{"formula": "CsTlHgS2", "sg": "No. 13", "xc": "DFT (r2SCAN)", "volume per atom [A^3/atom]": 36.0}
{"formula": "Ga4Se5S", "sg": "Cm", "xc": "rVV10", "volume per atom [A^3/atom]": 23.9}
{"formula": "cyclohexasulfur (sulfur)", "case": "at a pressure of 1 GPa", "measured": "S (R-3) at ambient pressure: volume 24.10 Å³/atom (diffraction)", "xc": "r2SCAN+D3(BJ)", "volume per atom [A^3/atom]": 21.8}
{"formula": "Sc6GaN7", "sg": "No. 139", "xc": "N12", "volume per atom [A^3/atom]": 10.8}
{"formula": "SrCuAgSnSSe3", "sg": "No. 1", "xc": "MACE-MPA-0 (machine-learned potential)", "volume per atom [A^3/atom]": 25.5}
{"formula": "cesium nitrite", "sg": "No. 44", "xc": "MACE-MPA-0 (machine-learned potential)", "remark": "doubtful: it relaxed to a cell whose proportions differ from the given one's by over 8%", "volume per atom [A^3/atom]": 25.4}
{"formula": "MgSn", "sg": "P-6m2", "xc": "PET-OMAD-S (machine-learned potential)", "volume per atom [A^3/atom]": 23.5}
{"formula": "TbTlSe2", "sg": "R-3m", "xc": "SevenNet-l3i5 (machine-learned potential)", "volume per atom [A^3/atom]": 29.8}
{"formula": "ZrCuSn", "sg": "P-6m2", "xc": "PET-OMat-S (machine-learned potential)", "volume per atom [A^3/atom]": 19.1}
{"formula": "CsAlC2S6", "sg": "No. 148", "xc": "PBEsol+D3(BJ)", "volume per atom [A^3/atom]": 23.0}
{"formula": "MgCdHg4Te6", "sg": "No. 156", "xc": "DFT-PBEsol", "volume per atom [A^3/atom]": 34.3}
{"formula": "Ti2VGe6", "sg": "C222", "xc": "PET-MAD-S 1.6 (machine-learned potential)", "volume per atom [A^3/atom]": 15.3}
{"formula": "TiRh2In", "sg": "No. 225", "xc": "SG4", "volume per atom [A^3/atom]": 15.3}
{"formula": "Ga4P3As", "sg": "P3m1", "xc": "N12", "volume per atom [A^3/atom]": 20.5}
{"formula": "CaSn2Se3", "sg": "P-3m1", "xc": "SCAN+rVV10", "volume per atom [A^3/atom]": 27.0}
{"formula": "Pt2B", "sg": "No. 58", "xc": "optB88-vdW", "volume per atom [A^3/atom]": 13.4}